Computed values

Calculations on SrCaNH [F-43m] with DFT (r2SCAN) yield a calculated band-gap energy of 1.8 eV.
Calculations on NaTlPtS2 [Cmc21] with DFT (PBE) yield an atomic volume of 23 A^3/atom.
With DFT (r2SCAN), we obtain for tetragonal KMnP [#129] an atomic volume of 23 A^3/atom. Measurements on KMnP (P4/nmm) find a volume of 23.36 Å³/atom (diffraction).
With DFT (r2SCAN), we obtain for TlAgTe [F-43m] (remark: without LO-TO splitting) a highest phonon wavenumber at q = 0 (without LO–TO splitting) of 72 cm⁻¹.
Calculations on rhombohedral Y₂SnTe [#166] with DFT (r2SCAN) yield a formation energy per atom of -1.3 eV atom⁻¹.
With r2SCAN+rVV10, we obtain for tetragonal Li₅Hg₃ [#123] an atomic volume of 17 A^3/atom.
Calculations on cubic NaAg₃S₂ [#227] with DFT (r2SCAN) yield a formation energy per atom of -0.5 eV atom⁻¹.
With r2SCAN+rVV10, we obtain for La2ReO5(CN) [Pm] a magnetization M of 0.0 μB per atom.